Simulation summary

Compound  Space group  Case  expt.  Method  Remark  Result
CuBTeSe  Cc  -  -  HSE  -  calculated smallest direct gap 1.943 eV; hole mass (harmonic mean over directions) 0.253 m_e; shear modulus (Hill average) 47.35 GPa; Young's modulus (Hill average) 119.1 GPa; Poisson's ratio (Hill average) 0.258; longitudinal speed of sound in a polycrystal 4.894 km/s
Li3SbSe2Te2  Cmm2  -  -  GGA-PBEsol  -  transverse speed of sound in a polycrystal 1.038 km/s; elastic Debye temperature 106.6 K
Mg5CdTe2SSe3  Pmm2  -  -  vdW-DF2  -  volume 24.4 Å³ per atom
SrCdAsI  R-3m  -  -  rVV10  -  lowest optical phonon at the zone centre (negative if imaginary) 26.66 cm⁻¹
SnTiSe2Te2  P2/m  -  -  LDA  -  density of states within about 0.2 eV of the Fermi level 0.444 states/eV per atom
1T-tantalum diselenide  -  -  TaSe2 (P63/mmc): volume 21.67 Å³/atom (diffraction)  vdW-DF-cx  -  volume 21.3 Å³ per atom
BaCaIr2Ge6  Amm2  -  -  optPBE-vdW  -  density of states within about 0.2 eV of the Fermi level 0.404 states/eV per atom
InGeSb  P6_3mc  -  -  GGA-PBEsol  -  energy of formation 0.07 eV per atom
rhombohedral Al4C3  R-3m  -2% biaxial strain in the (10-10) plane  unstrained Al4C3 (R-3m): volume 11.42 Å³/atom (diffraction)  GGA-PBEsol  -  volume 11.2 Å³ per atom
RbCdBiBr3Cl3  P1  -  -  GGA-PBEsol  -  calculated smallest direct gap 3.691 eV
CaOsRuO6  P312  in the SrOsRuO6 lattice  -  HSE  doubtful  net moment 0.00 μB per atom
Na2InBiIBr5  P1  -  -  GGA-PBEsol  -  density 4.313 g/cm³; mean distance to the nearest neighbour 2.927 Å; lattice constant a 7.482 Å; lattice constant b 7.628 Å; lattice constant c 8.125 Å; mean distance from the Na site to its 6 nearest neighbours 3.036 Å